RPBE predicts that RuCu2Al (P-3m1) has a volume of 13.6 Å³/atom.

SevenNet-0 (machine-learned potential) predicts that ScInAlN3 (P3m1) has a lowest optical phonon at the zone centre (negative if imaginary) of 110.0 cm⁻¹.

Measurements on ZnO (P63mc) at ambient pressure find an electron mass of 0.3 m_e. r2SCAN gives zincite (ZnO) (at 7.5 GPa) a mean electron effective mass of 0.20 m_e.

r²SCAN+SOC gives WAlN2 (P3m1) a density of states within about 0.2 eV of the Fermi level of 0.640 states/eV per atom and a mean Fermi velocity of 2.371 10⁵ m/s.

PET-OMat-S (machine-learned potential) predicts that Ga3NP2 (I-4m2) (biaxial ε_∥ = +1.5%, (001) plane) has a mean lattice thermal conductivity at 300 K of 21.52 W/(m K), a lattice thermal conductivity across the c axis at 300 K of 23.06 W/(m K) and a mean lattice thermal conductivity at 300 K with a single isotope of each element of 22.02 W/(m K).

LDA predicts that half-Heusler TiCoSb (F-43m) has a volume of 16.0 Å³/atom.

PBEsol predicts that SrGaGeH (P3m1) (biaxial ε_∥ = +1%, (0001) plane) has a bulk modulus of 49 GPa.

B3LYP gives InBN2 (P-4m2) (+1% biaxial strain in the (001) plane, other dimensions held) a calculated smallest direct gap of 2.420 eV.

r2SCAN gives K4ZnP2 (R-3m) a calculated band gap of 1.39 eV.

PBEsol gives α-MgH2 (at 7.5 GPa) a change in volume of -11.37 %.

When unstrained TaN (P-6m2) is measured, the volume is 10.78 Å³/atom (diffraction). PET-OMat-S (machine-learned potential) gives WC-type TaN (+2.25% [1-100] uniaxial strain) a volume of 11.1 Å³/atom.

revPBE gives Hf2TaWN2 (P4mm) a volume of 14.7 Å³/atom.

Experiment gives unstrained CsAu (Pm-3m) a volume of 38.60 Å³/atom (293 K, diffraction). PBEsol gives CsAu (Pm-3m) (biaxial ε_∥ = +2.4%, (110) plane) a volume of 36.9 Å³/atom.

Measurements on Ta (Im-3m) find a bulk modulus of 194 GPa (isothermal, pressure derivative fixed from ultrasonics, diamond anvil cell XRD). PET-OMAD-S (machine-learned potential) gives Ta (Im-3m) (at 16 GPa) a bulk modulus of 235 GPa.

GW (G0W0 from PBEsol) predicts that rock-salt MgS (Fm-3m) (+3% uniaxial strain along [110], other dimensions held) has a calculated smallest direct gap of 4.757 eV.

r2SCAN gives PbTiO3 (P4mm) (remark: doubtful) a mean electron effective mass of 0.92 m_e.

PBE gives LaNi2Si2 (I4/mmm) a density of states within about 0.2 eV of the Fermi level of 0.770 states/eV per atom.

vdW-DF predicts that B2 LaTl has a calculated band gap of 0.00 eV.

PBE+D3 gives Cs3Bi (Fm-3m) a volume of 53.1 Å³/atom.

As measured, unstrained PdTe (NiAs type, P63/mmc) has a band gap of 0 eV (a metal, no gap). RPBE+SOC predicts that kotulskite (PdTe) (P63/mmc) (-0.75% biaxial strain in the (0001) plane) has a calculated band gap of 0.00 eV.

In the lab, NaF (Fm-3m) shows a volume of 12.49 Å³/atom (341 K, diffraction). PBEsol gives B1 NaF a volume of 12.4 Å³/atom.

When Ga2InN3 (alloy, P63mc) is measured, the electron mobility is 30 cm²/(V s) (film, doped, 300 nm, 1.7e+19 carriers per cm³, in the basal plane, 295 K, Hall mobility, mid-infrared optical Hall effect) and the electron mobility is 65 cm²/(V s) (film, doped, 300 nm, 1.7e+19 carriers per cm³, along c, 295 K, Hall mobility, mid-infrared optical Hall effect). PBEsol on HSE06 bands+SOC predicts that Ga2InN3 (P3m1) has an electron mobility at 300 K (mean over directions) of 1951 cm²/(V s), an electron mobility at 300 K (in the basal plane) of 1810 cm²/(V s), an electron mobility at 300 K (along c) of 2233 cm²/(V s), a hole mobility at 300 K (mean over directions) of 47.91 cm²/(V s), a hole mobility at 300 K (in the basal plane) of 65.67 cm²/(V s) and a hole mobility at 300 K (along c) of 12.39 cm²/(V s).

WC predicts that WSiC2 (R3m) has a density of states within about 0.2 eV of the Fermi level of 0.384 states/eV per atom and a mean Fermi velocity of 3.479 10⁵ m/s.

PBEsol predicts that SrHgO2 (R-3m) (in the unit cell of BaHgO2) has a mean distance to the nearest neighbour of 2.168 Å and a mean distance from the Sr site to its 6 nearest neighbours of 2.656 Å.

PET-OMAD-S (machine-learned potential) predicts that TiWAlC (P-6m2) has a shear modulus (Hill average) of 110.7 GPa, a Young's modulus (Hill average) of 272.7 GPa, an elastic constant C11 of 302.4 GPa, an elastic constant C12 of 99.67 GPa, an elastic constant C13 of 103.5 GPa and an elastic constant C33 of 304.7 GPa.

Experimentally, AlN (P63mc) has a band gap of 6.28 eV (wurtzite, 300 K). GW (G0W0 from PBEsol) predicts that wurtzite AlN (P63mc) has a calculated smallest direct gap of 5.764 eV.

PBEsol predicts that ScCu (Pm-3m) (in the unit cell of YCu) (remark: without LO-TO splitting) has a highest zone-center phonon frequency of 122 cm-1.

In the lab, AlAs (F-43m) at ambient pressure shows an electron mass of 0.71 m_e (low temperature). PBEsol gives zinc-blende AlAs (F-43m) (at 4 GPa) a mean electron effective mass of 0.30 m_e.

LDA (VWN) predicts that β-Li3Sb (+5.4% shear, axes [001] and [110]) has a hole mass (harmonic mean over directions) of 0.284 m_e.

In the lab, LiF (Fm-3m) shows a band gap of 13.7 eV (single crystal, optical absorption). PBE predicts that LiF (Fm-3m) has a calculated smallest direct gap of 8.672 eV.

PBEsol gives In2GaPAs2 (I-4m2) a lowest optical phonon at the zone centre (negative if imaginary) of 55.23 cm⁻¹.

PBEsol gives MoGe (P-6m2) an elastic constant C13 of 186.0 GPa, an elastic constant C33 of 335.6 GPa, an elastic constant C44 of 184.6 GPa, a Poisson's ratio (Hill average) of 0.286, a longitudinal speed of sound in a polycrystal of 6.022 km/s and a transverse speed of sound in a polycrystal of 3.295 km/s.